- RuFe2Pd in No. 123, (001)-plane biaxial strain: -2.4%: GGA-PBE (remark: doubtful) volume 13.5 Å³/atom
- ordered Sr0.5Ca0.5HfO3 in No. 123: SevenNet-l3i5+D3(BJ) (machine-learned potential) volume 13.8 Å³/atom
- ordered LiBr0.5Cl0.5 in No. 74: PET-MAD-S 1.6+D3(BJ) (machine-learned potential) volume 18.1 Å³/atom
- BiSbSeTe2 in No. 12: PET-MAD-S 1.6+D3(BJ) (machine-learned potential) volume 31.9 Å³/atom
- IrCo2NiAl4 in No. 25: SevenNet-l3i5 (machine-learned potential) volume 12.4 Å³/atom
- Sn5Si7 in No. 156, (10-10)-plane biaxial strain: -1.6%: GGA-PBE volume 26.0 Å³/atom
- Sr2MnAl3O8 in No. 4: PBE+U volume 14.3 Å³/atom
- spinel tin nitride in No. 227: PET-MAD-S 1.6+D3(BJ) (machine-learned potential) volume 13.1 Å³/atom
- sulfur in No. 55: GGA-PBE (remark: doubtful) volume 26.7 Å³/atom [experimental value: S (Fddd): volume = 25.76 Å³/atom (298 K, diffraction)]
- CoNiSi4 in No. 12, (001)-plane biaxial strain: +1.5%: SevenNet-l3i5 (machine-learned potential) volume 13.1 Å³/atom
- ordered Hf0.5Zr0.5SiO4 in No. 119, under an applied pressure of 15 GPa: WC volume 10.2 Å³/atom
- Ba2ZrRuO6 in P4/mmm: SevenNet-l3i5 (machine-learned potential) volume 14.4 Å³/atom
- rock-salt SnTe in Fm-3m: r²SCAN volume 32.4 Å³/atom [experimental value: volume = 31.55 Å³/atom (diffraction)]
- ordered In0.5Ga0.5As0.5Sb0.5 in No. 160, (10-10)-plane biaxial strain: +2%: MACE-MPA-0 (machine-learned potential) volume 30.9 Å³/atom
- orthorhombic CsPbBr3 in Pnma: PET-OMAD-S (machine-learned potential) volume 36.6 Å³/atom [experimental value: volume = 39.66 Å³/atom (293 K, diffraction)]
- bcc Fe in Im-3m, +1.5% uniaxial strain along [110]: GGA-PBEsol volume 11.1 Å³/atom [experimental value: unstrained Fe (Im-3m): volume = 11.70 Å³/atom (8 K, diffraction)]
- ordered BiGa0.5In0.5Se3 in No. 187: MACE-MPA-0 (machine-learned potential) volume 29.3 Å³/atom
- ScNbO4 in P-4m2: LDA volume 10.1 Å³/atom
- tetragonal strontium hafnate in No. 140: RPBE volume 14.3 Å³/atom
- SnSi5C6 in No. 6, (001)-plane biaxial strain: -0.75%: PET-MAD-S 1.6 (machine-learned potential) volume 11.1 Å³/atom
- Sb2B3N5 in No. 160, +1% uniaxial strain parallel to [0001]: SevenNet-l3i5 (machine-learned potential) volume 10.2 Å³/atom
- K2NiF4-type Sr2ZrO4, (001)-plane biaxial strain: +2.4%: rigid-ion Morse (force field) volume 16.4 Å³/atom
- CeB3C3 in R3m, -3% biaxial strain in the (0001) plane: GGA-PBEsol volume 9.1 Å³/atom
- Ti3CrW2N6 in P-6: MACE-MPA-0 (machine-learned potential) volume 10.2 Å³/atom
- W2CrO9 in No. 123: PET-OMat-S (machine-learned potential) volume 14.0 Å³/atom
- Mo2Co in No. 225, under an applied pressure of 10 GPa: EAM (force field) volume 16.1 Å³/atom
- ordered InP0.5As0.5 in No. 156: SevenNet-l3i5 (machine-learned potential) volume 28.0 Å³/atom
- ZrTa in No. 221: GGA-PBEsol volume 19.6 Å³/atom
- HfMoC2 in R-3m: LDA volume 10.9 Å³/atom
- Ni3GeSi2 in No. 11, (001)-plane biaxial strain: +1%: PET-OMat-S (machine-learned potential) volume 12.3 Å³/atom
- ordered Sc0.5In0.25Ga0.25N in No. 10: GGA-PBEsol volume 11.1 Å³/atom
- Ti2Re2SSe7 in P3m1: rev-vdW-DF2 volume 20.8 Å³/atom